With HSE06, we obtain for CaMgInZn3 (space group I4/mmm, No. 139) a calculated band gap of 0.00 eV.
With HSE06, we obtain for MnIrBr6 (space group R-3) a calculated band gap of 0.00 eV.
With HSE06, we obtain for Mn2IrIn (space group F-43m, No. 216) (remark: not the ground state) a calculated band gap of 0.00 eV.
With rSCAN, we obtain for ordered Cd0.5Zn0.5SnAs2 (space group I-4, No. 82) (6 GPa) a calculated band gap of 0.47 eV.
Calculations on ordered Cs1.5Rb0.5CuAs0.5P0.5 (space group Pm, No. 6) with DSH yield a calculated band gap of 2.11 eV.
Calculations on Sc4P3N (space group Pm-3m, No. 221) with HSE06 yield a calculated band gap of 0.00 eV.
Calculations on MgGaAlSeSTe2 (space group P1) with evGW@r2SCAN yield a calculated band gap of 3.47 eV.
With HSE06, we obtain for ZrNbMo (space group P3m1) a calculated band gap of 0.00 eV.
With rev-vdW-DF2, we obtain for Sr2Pt2In (space group Immm, No. 71) a calculated band gap of 0.00 eV.
Calculations on ordered Ta0.5Nb0.5SiP (space group P4mm, No. 99) with r²SCAN yield a calculated band gap of 0.00 eV.
With PBEsol+DMFT, we obtain for Cu2ZnO4 (space group I41/amd) a calculated band gap of 0.80 eV.
With DD-RSH-CAM, we obtain for Sr3OS2 (space group P-3m1) a calculated band gap of 4.17 eV.
In experiments on SrHfO3 (cubic perovskite, Pm-3m), the band gap is 6.1 eV. With PBE0+SOC, we obtain for strontium hafnate (SrHfO3) (space group C2/m, No. 12) a calculated band gap of 5.99 eV.
Calculations on Rb2H2Te (space group C2/c, No. 15) (+1.6% (100) biaxial strain, out-of-plane dimension fixed) with HSE06 yield a calculated band gap of 3.74 eV.
With HSE06+D3(BJ), we obtain for PtPdSe4 (space group C2/m, No. 12) (+1.5% (100) biaxial strain, out-of-plane dimension fixed) a calculated band gap of 0.00 eV.
In experiments on unstrained SiP (Cmc21), the band gap is 1.71 eV. Calculations on silicon phosphide (SiP) (space group P-3m1, No. 164) ((0001) biaxial strain, ε = -0.5%) with LDA yield a calculated band gap of 0.00 eV.